At the revTPSS level, pyrophanite (MnTiO3) (space group R-3) shows a magnetic moment per atom of 0.00 μ_B/atom.

According to r²SCAN, Fe2Th (space group Fd-3m, cubic) (using the ThOs2 cell parameters) has a density of electronic states g(E) within roughly 0.2 eV on either side of the Fermi level of 1.177 states/eV per atom, a spin polarization P close to the Fermi level of -31.94 % and a max. atomic spin moment ms of 2.813 μ_B.

According to GGA-PBE, β′-ZnAg (space group Pm-3m, cubic) (uniaxial strain ∥ [110]: +2.25%, transverse dimensions constant) has a density of electronic states g(E) within roughly 0.2 eV on either side of the Fermi level of 0.258 states/eV per atom and an average Fermi velocity of 13.91 10⁵ m/s.

According to GGA-PBEsol, Zn2HgCdS4 (space group P3m1, trigonal) has a unit cell dimension a of 3.944 Å, a lattice constant c of 13.07 Å, a mass density of 5.394 g/cc and a mean nearest-neighbor separation of 2.389 Å.

At the GLLB-SC level, calcium dichloride (CaCl2) (space group Fm-3m, cubic) (+3% equibiaxial strain in (001), other strain components zero) shows a computed band-gap energy of 8.41 eV. In experiments on unstrained CaCl2 (Pnnm), the band gap is 10.5 eV (single crystal, XPS and quantum yield).

At the GGA-PBE level, Al3Ga3As5P (space group P3m1, trigonal) shows a mass density of 4.154 g/cc, a mean nearest-neighbor separation of 2.456 Å, a unit cell dimension a of 4.021 Å, a lattice constant c of 19.86 Å and a mean As-site bond distance (CN = 4) of 2.477 Å.

At the GGA-PBEsol level, VWGe2Si2 (space group P4mm, tetragonal) shows a density of electronic states g(E) within roughly 0.2 eV on either side of the Fermi level of 0.342 states/eV per atom.

According to GGA-PBEsol, ZnMgO2 (space group P3m1, trigonal) ((11-20) in-plane biaxial strain of +3%) has a static dielectric constant κ of 8.1.

At the GGA-PBE level, SnGeSi8 (space group R3m, rhombohedral) (+1.5% equibiaxial strain in (0001), other strain components zero) shows a mean nearest-neighbor separation of 2.409 Å, a shortest bond length from Sn to its first coordination sphere of 2.536 Å and a maximum first-shell Sn–neighbour separation r_max of 2.631 Å.

According to HSE06@PBE, CdMg2Ge3O6 (space group Cm, monoclinic) has a computed Eg (direct) of 2.977 eV.

According to PET-OMat-S (machine-learned potential), NbTaP2 (space group Imm2, orthorhombic) has an E_f of -0.95 eV atom⁻¹.

At the PET-OMat-S (machine-learned potential) level, zinc blende gallium monophosphide shows a mean atomic volume of 20.9 A^3/atom. In the lab, it shows a volume of 20.24 Å³/atom (diffraction).